{"formula": "In4PtSr2Tl4", "sg": "P4/mmm", "xc": "a learned potential, harmonic, on a structure that the potential relaxed and DFT didn't", "MLIP-predicted lowest ω_opt(Γ) (< 0 if imaginary) [cm⁻¹]": 33, "maximum phonon frequency at Γ from a machine-learned interatomic potential (no NAC) [cm⁻¹]": 162, "lowest vibrational wavenumber among modes that double the unit cell (machine-learned force field, negative when imaginary) [cm⁻¹]": -21, "MLIP minimum phonon frequency ω_min (negative if imaginary, otherwise 0) [cm⁻¹]": -21, "highest phonon wavenumber calculated with a machine-learning force field [cm⁻¹]": 167}
{"formula": "Fe6SiTi", "sg": "P4/mmm", "xc": "a learned potential, harmonic, on a structure that the potential relaxed and DFT didn't", "MLIP-predicted lowest ω_opt(Γ) (< 0 if imaginary) [cm⁻¹]": 145, "maximum phonon frequency at Γ from a machine-learned interatomic potential (no NAC) [cm⁻¹]": 340, "lowest vibrational wavenumber among modes that double the unit cell (machine-learned force field, negative when imaginary) [cm⁻¹]": 101, "MLIP minimum phonon frequency ω_min (negative if imaginary, otherwise 0) [cm⁻¹]": 0, "highest phonon wavenumber calculated with a machine-learning force field [cm⁻¹]": 340, "average phonon frequency from a machine-learning interatomic potential [cm⁻¹]": 228}
{"formula": "Ag2Pb2Te3", "sg": "Pnma", "xc": "a learned potential, harmonic, on a structure that the potential relaxed and DFT didn't", "MLIP-predicted lowest ω_opt(Γ) (< 0 if imaginary) [cm⁻¹]": -24, "maximum phonon frequency at Γ from a machine-learned interatomic potential (no NAC) [cm⁻¹]": 163, "lowest vibrational wavenumber among modes that double the unit cell (machine-learned force field, negative when imaginary) [cm⁻¹]": -25, "MLIP minimum phonon frequency ω_min (negative if imaginary, otherwise 0) [cm⁻¹]": -25, "highest phonon wavenumber calculated with a machine-learning force field [cm⁻¹]": 164}
{"formula": "I2O5", "sg": "C2", "observed": "I2O5 (P21/c): highest zone-centre phonon 834 cm⁻¹ (Raman spectroscopy)", "xc": "a learned potential, harmonic, on a structure that the potential relaxed and DFT didn't", "MLIP-predicted lowest ω_opt(Γ) (< 0 if imaginary) [cm⁻¹]": 65, "maximum phonon frequency at Γ from a machine-learned interatomic potential (no NAC) [cm⁻¹]": 862, "lowest vibrational wavenumber among modes that double the unit cell (machine-learned force field, negative when imaginary) [cm⁻¹]": -15, "MLIP minimum phonon frequency ω_min (negative if imaginary, otherwise 0) [cm⁻¹]": -15, "highest phonon wavenumber calculated with a machine-learning force field [cm⁻¹]": 903}
{"formula": "Br4PtTl2", "sg": "P4/mmm", "xc": "a learned potential, harmonic, on a structure that the potential relaxed and DFT didn't", "MLIP-predicted lowest ω_opt(Γ) (< 0 if imaginary) [cm⁻¹]": 40, "maximum phonon frequency at Γ from a machine-learned interatomic potential (no NAC) [cm⁻¹]": 234, "lowest vibrational wavenumber among modes that double the unit cell (machine-learned force field, negative when imaginary) [cm⁻¹]": 17, "MLIP minimum phonon frequency ω_min (negative if imaginary, otherwise 0) [cm⁻¹]": 0, "highest phonon wavenumber calculated with a machine-learning force field [cm⁻¹]": 239, "average phonon frequency from a machine-learning interatomic potential [cm⁻¹]": 96}
{"formula": "Al2CaP2", "sg": "P6_3/mmc", "xc": "a learned potential, harmonic, on a structure that the potential relaxed and DFT didn't", "MLIP-predicted lowest ω_opt(Γ) (< 0 if imaginary) [cm⁻¹]": 69, "maximum phonon frequency at Γ from a machine-learned interatomic potential (no NAC) [cm⁻¹]": 464, "lowest vibrational wavenumber among modes that double the unit cell (machine-learned force field, negative when imaginary) [cm⁻¹]": 42, "MLIP minimum phonon frequency ω_min (negative if imaginary, otherwise 0) [cm⁻¹]": 0, "highest phonon wavenumber calculated with a machine-learning force field [cm⁻¹]": 464, "average phonon frequency from a machine-learning interatomic potential [cm⁻¹]": 260}
{"formula": "CeCl2F6", "sg": "Immm", "xc": "PET-OMat, harmonic (on a structure that the potential relaxed and DFT didn't)", "MLIP-predicted lowest ω_opt(Γ) (< 0 if imaginary) [cm⁻¹]": -72, "maximum phonon frequency at Γ from a machine-learned interatomic potential (no NAC) [cm⁻¹]": 466, "lowest vibrational wavenumber among modes that double the unit cell (machine-learned force field, negative when imaginary) [cm⁻¹]": -88, "MLIP minimum phonon frequency ω_min (negative if imaginary, otherwise 0) [cm⁻¹]": -88, "highest phonon wavenumber calculated with a machine-learning force field [cm⁻¹]": 502}
{"formula": "C2MoSc", "sg": "P6_3/mmc", "xc": "PET-OMAD, harmonic (on a structure that the potential relaxed and DFT didn't)", "MLIP-predicted lowest ω_opt(Γ) (< 0 if imaginary) [cm⁻¹]": 134, "maximum phonon frequency at Γ from a machine-learned interatomic potential (no NAC) [cm⁻¹]": 700, "lowest vibrational wavenumber among modes that double the unit cell (machine-learned force field, negative when imaginary) [cm⁻¹]": 78, "MLIP minimum phonon frequency ω_min (negative if imaginary, otherwise 0) [cm⁻¹]": 0, "highest phonon wavenumber calculated with a machine-learning force field [cm⁻¹]": 700, "average phonon frequency from a machine-learning interatomic potential [cm⁻¹]": 423}